First-principles data

Within GGA-PBEsol, cubic AlCo₂Fe (Fm3̄m, #225) is found to have an atomic volume of 11.1 Å^3/atom.

Within GGA-PBEsol, trigonal Na₂Se₂Sr (P3̄m1, #164) is found to have an atomic volume of 27.2 Å^3/atom.

Within r2SCAN+D3(BJ), triclinic GeS₂Se₂Si (P1, #1) ((1,1) superlattice) is found to have an atomic volume of 25.6 Å^3/atom.

AgCu2I2Br2 (Cmm2) (1 + 1 superlattice) was studied in GGA-PBEsol, where its atomic volume equals 28.4 Å^3/atom.

Within r²SCAN, tetragonal AuGaTa₄ (I422, #97) is found to have an atomic volume of 17.5 Å^3/atom.

triclinic Ba₂Cu₂La₂S₃Se₃ (P1̄, #2) ((2,2) superlattice) was studied in PET-MAD-S 1.6 (machine-learned potential), where its atomic volume equals 27.9 Å^3/atom.

Th2SnPbS6 (Pm) (1 + 1 superlattice) was studied in MACE-MPA-0+D3(BJ) (machine-learned potential), where its atomic volume equals 24.4 Å^3/atom.

Within rev-vdW-DF2, W2HfVS8 (Pmm2) (1 + 1 superlattice) is found to have an atomic volume of 18.7 Å^3/atom.

Within DFT-LDA, orthorhombic Pd₅Sn (Cmmm, #65) is found to have an atomic volume of 14.9 Å^3/atom.

Ag8InSbBi2 (P-4m2) (2 + 2 superlattice) was studied in r²SCAN, where its atomic volume equals 21.2 Å^3/atom.

Within EAM (force field), rhombohedral Ag₂AuPt (R3m, #160) is found to have an atomic volume of 16.3 Å^3/atom.

MgZnO2 (P4/mmm) (1 + 1 superlattice) was studied in rigid-ion Morse (force field), where its atomic volume equals 9.3 Å^3/atom.

SrNi2Ge (Pmmn) was studied in PET-OMat-S (machine-learned potential), where its atomic volume equals 19.3 Å^3/atom.

Within HSE, hexagonal GeSiY (P6/mmm, #191) ((2,2) superlattice) is found to have an atomic volume of 20.4 Å^3/atom.

orthorhombic BaCo₂Fe₂P₄Sr (C222, #21) ((1,1) superlattice) was studied in HSE, where its atomic volume equals 16.7 Å^3/atom.

tetragonal P₂ScZr₃ (I4mm, #107) was studied in GGA-PBEsol, where its atomic volume equals 17.9 Å^3/atom.

monoclinic ordered Hf₀.₅Zr₀.₅O₂ (Pm, #6) ((3,3) superlattice) was studied in GGA-PBEsol, where its atomic volume equals 11.1 Å^3/atom.

Measurements on TiO2 (I41/amd) find a volume of 12.01 Å³/atom (diffraction). Within r²SCAN, anatase TiO2 (I41/amd) is found to have an atomic volume of 11.5 Å^3/atom.

Within GGA-PBEsol, Ti2Cu3Ag3 (Pmm2) (1 + 1 superlattice) is found to have an atomic volume of 14.6 Å^3/atom.

CdSc2O (R-3m) was studied in r²SCAN, where its atomic volume equals 16.6 Å^3/atom.

monoclinic Co₂GeSiTi₂ (P2₁/m, #11) ((2,2) superlattice) was studied in HSEsol, where its atomic volume equals 12.7 Å^3/atom.

hexagonal FeGe₂Ni (P6/mmm, #191) ((1,1) superlattice) was studied in r²SCAN (remark: doubtful), where its atomic volume equals 14.3 Å^3/atom.

Within PET-MAD-S 1.6 (machine-learned potential), rhombohedral N₄NbSc₂Ta (R3m, #160) ((2,2) superlattice) is found to have an atomic volume of 10.9 Å^3/atom.

Within r²SCAN, orthorhombic scandium niobate (P2₁2₁2, #18) is found to have an atomic volume of 11.7 Å^3/atom.

Within GGA-PBEsol, ScInTe2 (P-6m2) (4 + 4 superlattice) is found to have an atomic volume of 28.1 Å^3/atom.

Within GGA-PBEsol, La2Y2GePTe2 (Cmmm) (1 + 1 superlattice) is found to have an atomic volume of 28.2 Å^3/atom.

Within PET-OMat-S (machine-learned potential), orthorhombic In₂RhY (Cmcm, #63) is found to have an atomic volume of 22.0 Å^3/atom.

When MoGe2 (Pnma) is measured, the volume is 15.65 Å³/atom (diffraction). beta-molybdenum digermanide was studied in r²SCAN, where its atomic volume equals 15.0 Å^3/atom.

Within r²SCAN, rhombohedral As₂Au₃CsKRb (R3̄m, #166) ((2,2) superlattice) is found to have an atomic volume of 30.2 Å^3/atom.

orthorhombic Ag₂BrClCsI (Amm2, #38) ((1,1) superlattice) was studied in GGA-PBEsol, where its atomic volume equals 34.4 Å^3/atom.

Experimentally, NbTe2 (C2/m) has a volume of 26.20 Å³/atom (diffraction). Within rev-vdW-DF2, 1T-niobium ditelluride is found to have an atomic volume of 26.5 Å^3/atom.

Within PET-MAD-S 1.6 (machine-learned potential), monoclinic ordered YSn₀.₅Ge₀.₅ (C2/m, #12) ((4,4) superlattice) is found to have an atomic volume of 25.3 Å^3/atom.